Computed values

* orthorhombic FeS$_2$, (001) plane strained biaxially by +3%: DFT (PBE) mean atomic volume 14.2 Å3/atom; vs measured: unstrained FeS2 (Pnnm): volume = 13.61 Å³/atom (diffraction)
* trigonal ordered Cd$_{0.5}$Zn$_{0.5}$Te in P3m1, No. 156: DFT (PBE) mean atomic volume 32.8 Å3/atom
* orthorhombic InN$_3$Sc$_2$ in Immm, No. 71, at p = 6 GPa: DFT (PBE) mean atomic volume 11.7 Å3/atom
* tetragonal N$_4$PSc$_5$ in I4/m, No. 87: DFT (PBE) mean atomic volume 13.0 Å3/atom
* AuCu3Sn4 in P2/m, +1.6% biaxial strain in the (001) plane: DFT (PBE) mean atomic volume 20.8 Å3/atom
* monoclinic O$_4$ScTa in Pc, No. 7, at p = 3 GPa: vdW-DF-C09 mean atomic volume 10.5 Å3/atom
* rhombohedral ordered K$_{0.5}$Li$_{0.5}$Ta$_{0.5}$Nb$_{0.5}$O$_3$ in R3, No. 146: DFT (PBEsol) mean atomic volume 13.1 Å3/atom
* orthorhombic HgInO in Cmme, No. 67: DFT (PBEsol) mean atomic volume 19.8 Å3/atom